DFT results

formula; space group; case; functional; remark; result; experimental value
CrMoN2; P3m1, No. 156; -; SevenNet-0 (machine-learned potential); -; "elastic constant C44 33.87 GPa; Poisson's ratio (Hill average) 0.401; longitudinal speed of sound in a polycrystal 7.283 km/s; transverse speed of sound in a polycrystal 2.958 km/s; elastic Debye temperature 467.1 K"; -
Si; Ia-3, No. 206; under biaxial strain of +1% in the (001) plane; DFT (LDA); -; lowest optical phonon at the zone centre (negative if imaginary) 144.9 cm⁻¹; -
Ta2Nb5P7; C2/m, No. 12; -; DFT-PBE; doubtful: it includes the strain energy of another functional's geometry; formation energy -0.63 eV/atom; -
Ag3Cu5O4; Cm, No. 8; -0.8% uniaxial strain parallel to [001]; DFT-PBEsol; -; volume 14.1 Å³/atom; -
SrPb2Zr3O9; Amm2, No. 38; -; DFT-PBEsol; -; theoretical band gap 3.13 eV; -
Sn3GeO8; Pmmm, No. 47; -; HSE06@PBE; -; theoretical band gap 2.53 eV; -
Ta3WC4; C2/c, No. 15; -; MACE-MPA-0 (machine-learned potential); -; formation energy -0.44 eV/atom; -
tetragonal SnO; -; -; rev-vdW-DF2; -; "elastic constant C33 33.10 GPa; elastic constant C44 27.44 GPa; Poisson's ratio (Hill average) 0.244"; -
filled skutterudite CeFe4P12; Im-3; -; DFT (LDA); -; "density 5.412 g/cm³; mean distance to the nearest neighbour 2.238 Å; lattice constant a 7.670 Å; mean distance from the Fe site to its 6 nearest neighbours 2.195 Å"; a = 7.786 Å (filled skutterudite, cubic, single crystal, 150 K, synchrotron X-ray azimuthal scan of 002 reflection at 7161.2 eV)
BaSnZr2O6; Amm2, No. 38; -; WC; -; theoretical band gap 3.09 eV; -
Cd5Sn; R32, No. 155; -; PET-OMat-S (machine-learned potential); -; bulk modulus 42 GPa; -
SrGeMoO6; P312, No. 149; -; rVV10; -; formation energy -2.31 eV/atom; -